DFT results

TiMoN (No. 160) by PBEsol -> ρ 7.317 g/cm3, average distance from each atom to its closest neighbor 2.066 Å, cell parameter a 2.961 Å, c 14.15 Å, mean distance d_avg of the 6 nearest atoms from the N site 2.073 Å
D022 niobium trialuminide by PBEsol -> ρ 4.611 g/cm3, average distance from each atom to its closest neighbor 2.703 Å, cell parameter a 3.823 Å, c 8.567 Å, mean distance d_avg of the 12 nearest atoms from the Nb site 2.815 Å [experiment: a = 3.841, c = 8.641 Å; NbAl3 (DO22, I4/mmm): density 4.5 g/cm³ (approximate)]
Cu4BrCl3 (P-43m) by PBEsol -> ρ 4.729 g/cm3, average distance from each atom to its closest neighbor 2.309 Å, cell parameter a 5.368 Å, average distance from Br to its 4 nearest neighbors 2.428 Å, average distance from Cl to its 4 nearest neighbors 2.292 Å
diamond (carbon), +0.8% uniaxial strain along [001] by PBEsol -> ρ 3.541 g/cm3, average distance from each atom to its closest neighbor 1.541 Å, shortest bond length from C to its first coordination sphere 1.541 Å, maximum first-shell bond length around carbon 1.541 Å, average transverse strain -0.090 % [experiment: unstrained C (diamond, Fd-3m): density 3.51 g/cm³ (298 K, type I)]
zinc-blende beryllium selenide by PBEsol -> ρ 4.317 g/cm3, average distance from each atom to its closest neighbor 2.223 Å, cell parameter a 5.135 Å, mean distance d_avg of the 4 nearest atoms from the Se site 2.223 Å [experiment: density 4.315 g/cm³ (sphalerite), a = 5.13 Å (sphalerite)]
B2 PdCu (No. 221), -2% uniaxial strain along [110] by PBEsol -> ρ 10.90 g/cm3, average distance from each atom to its closest neighbor 2.554 Å, shortest bond length from Cu to its first coordination sphere 2.554 Å, maximum first-shell bond length around copper 2.572 Å, average transverse strain 0.847 %
chalcopyrite copper aluminum ditelluride by PBEsol -> ρ 5.334 g/cm3, average distance from each atom to its closest neighbor 2.574 Å, cell parameter a 6.001 Å, c 11.95 Å, mean distance d_avg of the 4 nearest atoms from the Al site 2.639 Å [experiment: density 5.47 g/cm³ (chalcopyrite, 298 K), a = 5.976, c = 11.8 Å (chalcopyrite, 298 K)]
defect chalcopyrite CdGa2Se4 (I-4) by PBEsol -> ρ 5.329 g/cm3, average distance from each atom to its closest neighbor 2.454 Å, cell parameter a 5.729 Å, c 10.78 Å, mean distance d_avg of the 3 nearest atoms from the Se site 2.495 Å [experiment: density 5.32 g/cm³ (defect chalcopyrite), a = 5.743, c = 10.756 Å (structure refinement)]
W3Re (No. 131) by PBEsol -> ρ 19.61 g/cm3, average distance from each atom to its closest neighbor 2.571 Å, cell parameter a 4.983 Å, c 5.032 Å, mean distance d_avg of the 14 nearest atoms from the Re site 2.904 Å
Na2CuO2 (No. 139) by PBEsol -> ρ 3.386 g/cm3, average distance from each atom to its closest neighbor 1.986 Å, cell parameter a 3.366 Å, c 12.25 Å, mean distance d_avg of the 2 nearest atoms from the Cu site 1.733 Å
L12 YPt3, +1% biaxial strain in the (001) plane by PBEsol -> ρ 16.55 g/cm3, average distance from each atom to its closest neighbor 2.871 Å, shortest bond length from Pt to its first coordination sphere 2.871 Å, maximum first-shell bond length around platinum 2.901 Å, ε⊥ (normal to the (001) plane) -1.060 %
WTaGe2Si2 (No. 99) by PBEsol -> ρ 10.73 g/cm3, average distance from each atom to its closest neighbor 2.660 Å, cell parameter a 3.278 Å, c 8.153 Å, mean distance d_avg of the 10 nearest atoms from the Ta site 2.705 Å
ZnH2O2 (P-3m1) by r2SCAN+D3(BJ) -> ρ 4.188 g/cm3, average distance from each atom to its closest neighbor 1.195 Å, cell parameter a 3.177 Å, c 4.507 Å [experiment: density 4 g/cm³ (CdI2 type (C6), high-pressure form, powder, synthesised above 120 kbar at 400 C), a = 3.19, c = 4.65 Å (α, CdI2 type (C6))]
B2 NiGa (Pm-3m) by PBEsol -> ρ 8.991 g/cm3, average distance from each atom to its closest neighbor 2.488 Å, cell parameter a 2.873 Å, mean distance d_avg of the 8 nearest atoms from the Ni site 2.488 Å [experiment: a = 2.87 Å (B2)]
NaLi2P (No. 225) by PBEsol -> ρ 1.887 g/cm3, average distance from each atom to its closest neighbor 2.687 Å, cell parameter a 6.205 Å, mean distance d_avg of the 8 nearest atoms from the P site 2.687 Å
beta-cobalt aluminide, +0.75% uniaxial strain along [110] by PBEsol -> ρ 6.318 g/cm3, average distance from each atom to its closest neighbor 2.441 Å, shortest bond length from Co to its first coordination sphere 2.441 Å, maximum first-shell bond length around cobalt 2.454 Å, average transverse strain -0.160 % [experiment: unstrained CoAl (Pm-3m): density 6.07 g/cm³ (pycnometric)]
Mg4Tl3Ag (No. 229) by PBEsol -> ρ 7.761 g/cm3, average distance from each atom to its closest neighbor 3.052 Å, cell parameter a 7.048 Å, average distance from Tl to its 8 nearest neighbors 3.052 Å, average distance from Ag to its 8 nearest neighbors 3.052 Å
TiAl2 (No. 164) by PBEsol -> ρ 3.460 g/cm3, average distance from each atom to its closest neighbor 2.813 Å, cell parameter a 2.860 Å, c 6.897 Å, mean distance d_avg of the 6 nearest atoms from the Ti site 2.813 Å [experiment: TiAl2 (I41/amd): density 3.512 g/cm³ (X-ray density)]
calcium disilicide (CaSi2) (No. 225) by PBEsol -> ρ 2.318 g/cm3, average distance from each atom to its closest neighbor 2.818 Å, cell parameter a 6.509 Å, minimum nearest-neighbour distance for Ca 2.818 Å [experiment: CaSi2 (C12, R-3m): density 2.5 g/cm³]
tantalum nitride (TaN) (No. 189) by PBEsol -> ρ 14.44 g/cm3, average distance from each atom to its closest neighbor 2.076 Å, cell parameter a 5.178 Å, c 2.897 Å, minimum nearest-neighbour distance for Ta 2.037 Å [experiment: density 14.36 g/cm³ (hexagonal, theoretical (X-ray) density), a = 5.191, c = 2.906 Å (ε, hexagonal)]
Pb2HgTe3 (P-3m1) by PBEsol -> ρ 8.841 g/cm3, average distance from each atom to its closest neighbor 3.127 Å, cell parameter a 4.468 Å, c 10.84 Å, mean distance d_avg of the 6 nearest atoms from the Hg site 3.056 Å
fluorite CdF2 (Fm-3m), +1.6% biaxial strain in the (001) plane by r²SCAN -> ρ 6.210 g/cm3, average distance from each atom to its closest neighbor 2.355 Å, shortest bond length from F to its first coordination sphere 2.355 Å, maximum first-shell bond length around fluorine 2.355 Å, ε⊥ (normal to the (001) plane) -1.225 % [experiment: unstrained CdF2 (Fm-3m): density 6.33 g/cm³ (298 K)]
SnGe (Pmma) by r²SCAN -> ρ 5.506 g/cm3, average distance from each atom to its closest neighbor 2.599 Å, cell parameter a 4.314 Å, lattice constant b 4.338 Å, c 6.168 Å, mean distance d_avg of the 4 nearest atoms from the Sn site 2.719 Å
molybdenum monoboride (MoB) (No. 187) by PBEsol -> ρ 7.941 g/cm3, average distance from each atom to its closest neighbor 2.260 Å, cell parameter a 2.939 Å, c 2.984 Å, mean distance d_avg of the 6 nearest atoms from the B site 2.260 Å [experiment: MoB (α, I41/amd): density 8.65 g/cm³]